First-principles data

At the GGA-PBE level, CaMnSi (P4/nmm) shows a net moment of 0.7 μB/atom.

According to GGA-PBE, Fe<sub>12</sub>SnPbBi<sub>2</sub> (#187) has a net moment of 1.8 μB/atom.

At the GGA-PBE level, the NiFe(100) surface (#129) (t<sub>film</sub> = 7.5 Å) shows a net moment of 1.7 μB/atom.

According to GGA-PBE, PrHg<sub>2</sub> (#191) (remark: not the ground state) has a net moment of 0.9 μB/atom.

At the LDA+U level, a 2D sheet of ferric oxychloride (#59) (1 monolayer) shows a net moment of 1.7 μB/atom.

At the PW91 level, a slab model of the (10-10) surface of dititanium oxide (~10 Å thick, outermost Ti replaced by Co) shows a net moment of 0.1 μB/atom.

At the optB88-vdW level, the CoNiCu(010) surface (#44) (t<sub>film</sub> = 8.8 Å) shows a net moment of 0.8 μB/atom.

According to LDA, LuFeNiB<sub>2</sub>C (#119) has a net moment of 0.1 μB/atom.

According to GGA-PBEsol, the CoNiB(010) surface (#46) (t<sub>film</sub> = 9.8 Å) has a net moment of 0.2 μB/atom.

According to GGA-PBE, a 2D sheet of WRe<sub>2</sub>S<sub>6</sub> has a net moment of 0.1 μB/atom.

According to GGA-PBE, the Fe<sub>3</sub>CoPtNi(010) surface (#38) (t<sub>film</sub> = 3.7 Å) has a net moment of 2.0 μB/atom.

At the LDA level, TiNbO<sub>4</sub> (#119) shows a net moment of 0.0 μB/atom.

According to vdW-DF, Ta<sub>2</sub>VMoO<sub>6</sub> (#146) has a net moment of 0.3 μB/atom.

According to GGA-PBE, α-iron has a net moment of 2.2 μB/atom. Experiment gives Fe (Im-3m) a saturation moment per atom of 2.2 μB (bcc).

At the GGA-PBE level, the (100) surface of MnPBr (Pca21) (5.8 Å film) (remark: not the ground state) shows a net moment of 1.0 μB/atom.

According to GGA-PBEsol, PdIr<sub>3</sub>Co<sub>6</sub> (#6) has a net moment of 1.1 μB/atom.

At the AM05 level, the (110) surface of L10 MnGa (P4/mmm) (5.8 Å film) shows a net moment of 1.5 μB/atom.

At the GGA-PBEsol level, the (110) surface of CsCl-type CoSi (Pm-3m) (7.8 Å film) shows a net moment of 0.1 μB/atom.

At the GGA-PBE level, La3TiAl2O9 (P-3m1) shows a net moment of 0.1 μB/atom.

At the optB88-vdW level, a slab model of the (110) surface of CuZnO<sub>2</sub> (thickness ≈ 8 Å, indexed as {110} in the underlying tetragonal cell, Ge substituted for the outermost Cu) (remark: doubtful: the run may have ended in a false, metastable or unconverged electronic or spin state) shows a net moment of 0.0 μB/atom.

At the GGA-PBE level, the (110) surface of Fe2Co3Al (P4/mmm) (6.1 Å film) shows a net moment of 1.6 μB/atom.

According to WC, Fe<sub>3</sub>Co (#65) has a net moment of 2.3 μB/atom. In experiments on Fe3Co (phase not stated), the saturation moment per atom is 2.5 μB (approximate peak value of Fe-Co alloys near this composition).

According to GGA-PBEsol, the lithium cobalt phosphate(100) surface (#82) (t<sub>film</sub> = 4.8 Å) has a net moment of 0.4 μB/atom.

At the rVV10 level, a 2D sheet of VNi<sub>3</sub>Te<sub>8</sub> (#12) (1 monolayer) shows a net moment of 0.1 μB/atom.

According to r²SCAN, Ti<sub>3</sub>AlCrN<sub>5</sub> (#8) has a net moment of 0.1 μB/atom.

At the LDA level, the L12 Fe<sub>3</sub>Ga(111) surface (#221) (t<sub>film</sub> = 4.2 Å) shows a net moment of 1.3 μB/atom.

According to GGA-PBEsol, MnPd<sub>2</sub>Li (#225) has a net moment of 1.1 μB/atom.

At the r²SCAN level, NbMoCo<sub>4</sub> (#216) shows a net moment of 1.3 μB/atom.

At the GGA-PBEsol level, PdPt2Ni12 (C2/m) shows a net moment of 0.6 μB/atom.

At the PBEsol+U level, elpasolite Cs<sub>2</sub>KCrF<sub>6</sub> shows a net moment of 0.3 μB/atom.

According to GGA-PBEsol, the FePtNi(11-20) surface (#156) (t<sub>film</sub> = 6.6 Å) has a net moment of 1.3 μB/atom.

According to r²SCAN, the cobalt(111) surface (#225) (t<sub>film</sub> = 4.1 Å) has a net moment of 1.9 μB/atom.